{"formula": "cubic TaNi7", "sg": "Fm-3m", "case": "-3% uniaxial strain along [110]", "xc": "r2SCAN-L", "D(E) averaged from about 0.2 eV below to about 0.2 eV above EF [states/eV per atom]": 1.042}
{"formula": "cubic FeAl (iron monoaluminide)", "sg": "Pm-3m", "case": "+2% uniaxial strain along [110]", "xc": "HISS", "remark": "doubtful: the cells may be in different spin or electronic states, so their differences needn't come from the stated change", "D(E) averaged from about 0.2 eV below to about 0.2 eV above EF [states/eV per atom]": 0.497, "electron spin polarization in an energy window around EF [%]": -52.47, "largest single-site spin moment (m_max) [μB]": 2.204, "observed": "unstrained FeAl (Pm-3m): ordered moment 0 μB (for Fe)"}
{"formula": "monoclinic TiNbGe2Si2", "sg": "C2", "case": "-2.4% uniaxial strain along [010]", "xc": "optB88-vdW", "D(E) averaged from about 0.2 eV below to about 0.2 eV above EF [states/eV per atom]": 0.326, "ΔE vs. the undeformed cell [meV per atom]": 6.387, "uniaxial normal stress (compression negative) [GPa]": -5.706}
{"formula": "tetragonal BaCu2SnGe", "sg": "I4mm", "case": "+2.4% biaxial strain in the (001) plane", "xc": "optB88-vdW", "D(E) averaged from about 0.2 eV below to about 0.2 eV above EF [states/eV per atom]": 0.427}
{"formula": "monoclinic Cr5Al", "sg": "C2/m", "xc": "r²SCAN", "D(E) averaged from about 0.2 eV below to about 0.2 eV above EF [states/eV per atom]": 0.623, "Voigt–Reuss–Hill shear modulus [GPa]": 123.1, "VRH-averaged elastic modulus E [GPa]": 314.8, "Voigt-Reuss-Hill Poisson ratio ν_VRH": 0.278, "aggregate compressional wave velocity VP [km s⁻¹]": 7.710, "polycrystalline transverse sound velocity [km s⁻¹]": 4.272}
{"formula": "LaPd4Al2", "sg": "I4/mmm", "xc": "r²SCAN", "D(E) averaged from about 0.2 eV below to about 0.2 eV above EF [states/eV per atom]": 0.442}
{"formula": "PtLi7", "sg": "Fm-3m", "xc": "r²SCAN", "D(E) averaged from about 0.2 eV below to about 0.2 eV above EF [states/eV per atom]": 0.322}
{"formula": "orthorhombic NbV2Si", "sg": "Ama2", "xc": "WC", "D(E) averaged from about 0.2 eV below to about 0.2 eV above EF [states/eV per atom]": 1.345}
{"formula": "cubic Fe2MnPd", "sg": "Fm-3m", "xc": "PBEsol+SOC", "D(E) averaged from about 0.2 eV below to about 0.2 eV above EF [states/eV per atom]": 1.053, "largest single-site spin moment (m_max) [μB]": 3.038, "maximum absolute local orbital moment [μB]": 0.068}
{"formula": "tetragonal V2Pd3", "sg": "I4/mmm", "case": "+3% uniaxial strain along [110]", "xc": "r²SCAN", "D(E) averaged from about 0.2 eV below to about 0.2 eV above EF [states/eV per atom]": 0.974, "ΔE vs. the undeformed cell [meV per atom]": 4.459, "uniaxial normal stress (compression negative) [GPa]": 3.598}
{"formula": "rhombohedral GaB4P5", "sg": "R3m", "case": "-1.5% biaxial strain in the (0001) plane", "xc": "MS0", "D(E) averaged from about 0.2 eV below to about 0.2 eV above EF [states/eV per atom]": 0.083}
{"formula": "Zr3AlO", "sg": "Cmcm", "case": "+1.5% biaxial strain in the (001) plane", "xc": "GGA-PBEsol", "D(E) averaged from about 0.2 eV below to about 0.2 eV above EF [states/eV per atom]": 0.564, "ΔE vs. the undeformed cell [meV per atom]": 5.710, "⟨σ∥⟩ (tension positive) [GPa]": 3.603}
{"formula": "tetragonal Ti6CoAg", "sg": "I4/mmm", "xc": "r2SCAN-L", "D(E) averaged from about 0.2 eV below to about 0.2 eV above EF [states/eV per atom]": 1.116}
{"formula": "HfZrTaS6", "sg": "P3m1", "case": "at 0.5 GPa", "xc": "TASK", "D(E) averaged from about 0.2 eV below to about 0.2 eV above EF [states/eV per atom]": 0.257}
{"formula": "trigonal Ta2ReS4Se2", "sg": "P3m1", "xc": "optB88-vdW", "D(E) averaged from about 0.2 eV below to about 0.2 eV above EF [states/eV per atom]": 0.794, "electron spin polarization in an energy window around EF [%]": 3.83, "largest single-site spin moment (m_max) [μB]": 0.233}
{"formula": "rhombohedral CoPdSn6", "sg": "R-3", "case": "on the lattice of CoCuSn6", "xc": "GGA-PBEsol", "D(E) averaged from about 0.2 eV below to about 0.2 eV above EF [states/eV per atom]": 0.618, "elastic stiffness constant C11 [GPa]": 96.46, "elastic stiffness constant C12 [GPa]": 91.80, "elastic stiffness constant C13 [GPa]": 72.22, "elastic stiffness constant C33 [GPa]": 82.88, "elastic stiffness constant C44 [GPa]": 8.72}
{"formula": "tetragonal PuSe2 (plutonium diselenide)", "sg": "P4/nmm", "xc": "TASK", "D(E) averaged from about 0.2 eV below to about 0.2 eV above EF [states/eV per atom]": 0.906, "electron spin polarization in an energy window around EF [%]": 86.34, "largest single-site spin moment (m_max) [μB]": 5.177}
{"formula": "trigonal Zr2VS4Se2", "sg": "P3m1", "xc": "DFT-LDA", "D(E) averaged from about 0.2 eV below to about 0.2 eV above EF [states/eV per atom]": 0.400, "electron spin polarization in an energy window around EF [%]": -25.25, "largest single-site spin moment (m_max) [μB]": 0.787}
{"formula": "orthorhombic La4NiPdN4", "sg": "Cmmm", "case": "+3.6% biaxial strain in the (001) plane, other dimensions held", "xc": "GAM", "D(E) averaged from about 0.2 eV below to about 0.2 eV above EF [states/eV per atom]": 0.263}
{"formula": "TaCo2Ni", "sg": "I-4m2", "case": "+3% shear strain between [100] and [001]", "xc": "WC", "D(E) averaged from about 0.2 eV below to about 0.2 eV above EF [states/eV per atom]": 0.873, "average electron speed at the Fermi level [10⁵ m/s]": 2.235, "electron spin polarization in an energy window around EF [%]": -50.98, "largest single-site spin moment (m_max) [μB]": 0.925}
{"formula": "TbPtBi", "sg": "F-43m", "xc": "HSE", "D(E) averaged from about 0.2 eV below to about 0.2 eV above EF [states/eV per atom]": 0.014, "largest single-site spin moment (m_max) [μB]": 5.936}
{"formula": "trigonal Nb3CoNi2Si3", "sg": "P3m1", "xc": "GGA-PBEsol", "remark": "doubtful: the average over energy may be far from the value at the Fermi level itself, and can even change the other way", "D(E) averaged from about 0.2 eV below to about 0.2 eV above EF [states/eV per atom]": 0.568}
{"formula": "Mo3NbCN2", "sg": "Imm2", "xc": "GGA-PBEsol", "D(E) averaged from about 0.2 eV below to about 0.2 eV above EF [states/eV per atom]": 0.501}
{"formula": "tetragonal Mg2PdAl", "sg": "P4/mmm", "case": "-3.6% uniaxial strain along [100], other dimensions held", "xc": "r²SCAN", "D(E) averaged from about 0.2 eV below to about 0.2 eV above EF [states/eV per atom]": 0.309, "average electron speed at the Fermi level [10⁵ m/s]": 9.630, "ΔE vs. the undeformed cell [meV per atom]": 6.819, "uniaxial normal stress (compression negative) [GPa]": -3.624}
{"formula": "monoclinic Sc4SSe5", "sg": "C2/m", "case": "+0.8% uniaxial strain along [100]", "xc": "GGA-PBEsol", "D(E) averaged from about 0.2 eV below to about 0.2 eV above EF [states/eV per atom]": 0.158, "ΔE vs. the undeformed cell [meV per atom]": 0.391, "uniaxial normal stress (compression negative) [GPa]": 0.815}
{"formula": "tetragonal Rh5MgAl4", "sg": "P4/mmm", "xc": "r2SCAN+SOC", "D(E) averaged from about 0.2 eV below to about 0.2 eV above EF [states/eV per atom]": 0.175}
{"formula": "tetragonal V8Ge", "sg": "I4/mmm", "xc": "r²SCAN", "D(E) averaged from about 0.2 eV below to about 0.2 eV above EF [states/eV per atom]": 1.218}
{"formula": "hexagonal MgLa2N", "sg": "P6_3/mmc", "case": "on the lattice of MgSc2N", "xc": "AM05", "remark": "doubtful", "D(E) averaged from about 0.2 eV below to about 0.2 eV above EF [states/eV per atom]": 0.874}
{"formula": "ZrCo2Ga Heusler alloy", "xc": "GGA-PBEsol", "D(E) averaged from about 0.2 eV below to about 0.2 eV above EF [states/eV per atom]": 0.477, "average electron speed at the Fermi level [10⁵ m/s]": 2.960, "electron spin polarization in an energy window around EF [%]": 60.74, "largest single-site spin moment (m_max) [μB]": 0.560, "magnetocrystalline anisotropy energy (positive for an easy axis) [meV per atom]": 0.000, "uniaxial magnetocrystalline anisotropy constant Ku (positive for easy axis) [MJ/m³]": 0.000}
{"formula": "tetragonal Ni4Ag", "sg": "I4/m", "xc": "optB88-vdW+SOC", "D(E) averaged from about 0.2 eV below to about 0.2 eV above EF [states/eV per atom]": 1.559, "largest single-site spin moment (m_max) [μB]": 0.524, "maximum absolute local orbital moment [μB]": 0.048}
{"formula": "trigonal LaIrSbO6", "sg": "P312", "case": "-3% biaxial strain in the (0001) plane", "xc": "GGA-PBEsol", "D(E) averaged from about 0.2 eV below to about 0.2 eV above EF [states/eV per atom]": 0.570, "electron spin polarization in an energy window around EF [%]": -79.88, "largest single-site spin moment (m_max) [μB]": 0.617, "ΔE vs. the undeformed cell [meV per atom]": 19.74, "⟨σ∥⟩ (tension positive) [GPa]": -7.411}
{"formula": "rhombohedral NbCo3NiAg", "sg": "R3m", "xc": "HSE", "D(E) averaged from about 0.2 eV below to about 0.2 eV above EF [states/eV per atom]": 0.396, "electron spin polarization in an energy window around EF [%]": -27.83, "largest single-site spin moment (m_max) [μB]": 2.057}